Crystal; Symmetry; System; experimental value; Functional; Calculated smallest direct gap [eV]
AuAlTeSe; Pmm2; -; -; PBE0; 0.203
Cd5Se4Te; Imm2; -; CdSe0.8Te0.2 (alloy, P63mc): band gap 1.56 eV (film, optical absorption); optB88-vdW; 0.190
Se5Te; C2; at 1.5 GPa; -; DFT (PBE); 0.508
MgZnO2; R-3m; -; MgZnO2 (alloy, P63mc): band gap 4.5 eV (film); PBE+D3(BJ); 2.914
C3Si; P-4m2; +1.5% biaxial strain in the (001) plane; -; DFT (LDA); 1.686
rutile hafnium(IV) oxide; P42/mnm; -; HfO2 (monoclinic, P21/c): smallest direct gap 5.61 eV (powder, 300 K, diffuse reflectance); hybrid DFT (HSE06); 5.614
Ga3InSb4; R3m; -; Ga0.75In0.25Sb (alloy, F-43m): band gap 0.5 eV (polycrystal, 300 K, electrical and optical); HSEsol; 0.540
Ge2SSe3Sn2; Pm; +1.5% shear strain between [001] and [100]; -; B3LYP; 2.032